Calculated properties

Compound	Symmetry	Case	expt.	Method	Remark	Result
NiAs-type NiS	-	-	-	r²SCAN	-	D(E) averaged from about 0.2 eV below to about 0.2 eV above E_F 0.642 states/eV per atom; average electron speed at the Fermi level 3.511 10⁵ m/s
w-AlN	-	-1% biaxial strain parallel to (10-10)	-	MS2	-	m_e* 0.29 m₀
tetragonal lead tin titanium oxide Pb2SnTiO6	P4mm	-	-	LAK	-	computed bandgap 2.27 eV
tetragonal strontium zirconium hafnium oxide Sr2ZrHfO6	P4/mmm	pressurized to 4 GPa	-	r²SCAN	doubtful	hole effective mass m_h* harmonically averaged over directions 1.239 m₀
wurtzite InN	-	-	InN (F-43m): highest zone-centre phonon 457 cm⁻¹ (film, Raman scattering)	PET-OMAD-S+D3(BJ) (machine-learned potential)	without LO-TO splitting	maximum zone-center phonon frequency (no LO-TO splitting) 571 1/cm
orthorhombic barium tin titanium oxide BaSnTi2O6	Pmm2	-	-	GGA-PBEsol	-	ρ_calc 5.903 g/cc; avg. NN distance r_NN 2.002 Å; lattice constant a 3.909 Å; unit-cell parameter b 5.639 Å; c lattice constant 5.714 Å; mean Sn-site bond distance (CN = 12) 2.825 Å
orthorhombic cadmium zinc sulfide CdZn3S4	Amm2	-	-	GGA-PBEsol	-	V/N 21.7 A^3/atom
GeSn5N8	I-4	-	-	PET-OMat-S (machine-learned potential)	-	K_0 90 GPa
tetragonal TiReFeNi intermetallic	P4mm	-	-	LDA	-	V/N 12.3 A^3/atom
MnGa2O4	Fd-3m	-	-	GGA-PBEsol	-	polycrystalline transverse sound velocity 3.319 km s⁻¹; Debye temperature derived from elastic moduli 504.1 K
tetragonal calcium lead tin antimonide Ca2Pb3SnSb2	P-4m2	[110]–[001] shear strain: +0.75%	-	LDA	-	D(E) averaged from about 0.2 eV below to about 0.2 eV above E_F 0.556 states/eV per atom
monoclinic hafnium niobium titanium oxide HfNbTi2O8	Cm	-1.6% biaxial strain parallel to (100)	-	r²SCAN	doubtful	D(E) averaged from about 0.4 eV below to about 0.4 eV above E_F 0.305 states/eV per atom
Be12Ti	I4/mmm	+0.75% biaxial strain in the (100) plane	-	GGA-PBE	-	D(E) averaged from about 0.4 eV below to about 0.4 eV above E_F 0.222 states/eV per atom; mean in-plane stress σ_∥ (positive = tensile) 2.529 GPa
rhombohedral Mn4Te3Se	R-3m	[0001] axis strained uniaxially by -0.75%	-	GGA-PBEsol	-	largest single-site spin moment (m_max) 3.933 μB; strain energy 0.320 meV/atom; uniaxial normal stress (compression negative) -0.474 GPa
monoclinic Cu3Al2 intermetallic	C2/m	+0.5% biaxial strain parallel to (001)	-	RPBE	-	V/N 13.3 A^3/atom
trigonal Mo3CrS4Se4	P3m1	[11-20] axis strained uniaxially by -0.8%	-	rVV10	-	V/N 19.4 A^3/atom